r²SCAN gives S substituting for Te (site 4 of 6) in ordered Mg0.5Cd0.5Te (P3m1) (site fraction 1/18) a lattice parameter along the a axis of 4.576 Å, a lattice constant c of 22.41 Å, a mean dopant-site bond length (CN = 4) of 2.574 Å and a volume change per atom of -1.881 %.

PBE predicts that Se substituting for S in Co3Sn2S2 (R-3m) (1 in 8) has a lattice parameter along the a axis of 5.393 Å, a lattice constant c of 13.25 Å, a mean dopant-site bond length (CN = 3) of 2.290 Å and a volume change per atom of 0.855 %.

PBEsol gives C substituting for N (site 1 of 2) in β-silicon nitride (P63/m) (site fraction 1/16) a lattice parameter along the a axis of 7.648 Å, a lattice constant c of 2.929 Å, a mean dopant-site bond length (CN = 3) of 1.803 Å and a volume change per atom of 1.310 %.

PBE gives P substituting for S (site 1 of 3) in La3AgSiS7 (P63) (3.57% P-doped) a lattice parameter along the a axis of 10.48 Å, a lattice constant c of 5.856 Å, a mean dopant–nearest-neighbour distance of 2.183 Å and a volume change per atom of 0.216 %.

PBE+D3(BJ) gives As substituting for S (next to 3 Ga) in ordered In0.5Ga0.5S (P-3m1) (6.25% As-doped) a lattice parameter along the a axis of 3.762 Å, a lattice constant c of 15.62 Å, a mean dopant-site bond length (CN = 3) of 2.433 Å and a volume change per atom of 0.379 %.

PBEsol predicts that Sb substituting for Si in olivine-type Mn2SiS4 (site fraction 1/4) (remark: not the ground state) has a lattice parameter along the a axis of 12.52 Å, a b lattice parameter of 7.185 Å, a lattice constant c of 5.989 Å, a mean dopant-site bond length (CN = 4) of 2.543 Å and a volume change per atom of 0.335 %.

PBE gives ordered Sc0.5Ga0.5N (R-3m) a lattice parameter along the a axis of 3.137 Å, a lattice constant c of 14.92 Å, a density of 5.589 g cm⁻³, an average nearest-neighbor distance of 2.185 Å and a shortest interatomic distance of 2.173 Å.

r²SCAN gives CdIn13As8Sb6 (P1) a lattice parameter along the a axis of 7.694 Å, a b lattice parameter of 11.74 Å and a lattice constant c of 11.78 Å.

PBEsol gives Zn substituting for Li in lithium hydride (LiH) (R-3m) (-2.4% (111) epitaxial strain, dopant fraction 1/16) a lattice parameter along the a axis of 2.747 Å, a lattice constant c of 6.978 Å, a mean dopant-site bond length (CN = 6) of 1.874 Å and a volume change per atom of 0.090 %.

In experiments on Sb2Se3 (Pnma), a = 11.68, b = 3.98, c = 11.58 Å (diffraction, on the paper's own axes). PBE+D3(BJ) predicts that antimony triselenide (Sb2Se3) (Pnma) has a lattice parameter along the a axis of 11.67 Å, a b lattice parameter of 3.987 Å and a lattice constant c of 11.33 Å.

r²SCAN gives Cd substituting for Al (site 2 of 6) in Al2PAs (Cm) (1 in 18) a lattice parameter along the a axis of 13.17 Å, a b lattice parameter of 3.905 Å, a lattice constant c of 11.29 Å, a mean dopant-site bond length (CN = 4) of 2.584 Å and a volume change per atom of 1.083 %.

r²SCAN predicts that P substituting for B in LaRh3B (Pm-3m) (1 in 8) has a lattice parameter along the a axis of 4.285 Å, a mean dopant-site bond length (CN = 6) of 2.237 Å and a volume change per atom of 1.959 %.